First-principles data

Q: What does PBEsol0 give for ordered GeS0.25Se0.75 (space group Pm)?
A: The computed band gap is 2.16 eV.
Experiment gives GeS0.25Se0.75 (alloy, Pnma) a band gap of 1.27 eV (nanostructure, diffuse reflectance).

Q: What does PBE give for MgZn3S4 (space group Pmm2) (+1% biaxial strain in the (001) plane)?
A: The computed band gap is 2.20 eV.
In the lab, Zn0.75Mg0.25S (alloy, P63mc) shows a band gap of 3.95 eV (film, 300 K, optical transmission).

Task: estimate the GW (G0W0@PBE) result for 4H-SiC (space group P63mc) (+0.8% biaxial strain in the (0001) plane).
Answer: computed band gap 3.06 eV
Experiment gives unstrained SiC (4H, P63mc) a band gap of 3.26 eV (300 K).

Q: What does PBEsol give for R8 silicon (+2% biaxial strain in the (0001) plane)?
A: The computed band gap is 0.00 eV.
Experimentally, unstrained Si (phase not stated) has a band gap of 1.1 eV (indirect, bulk).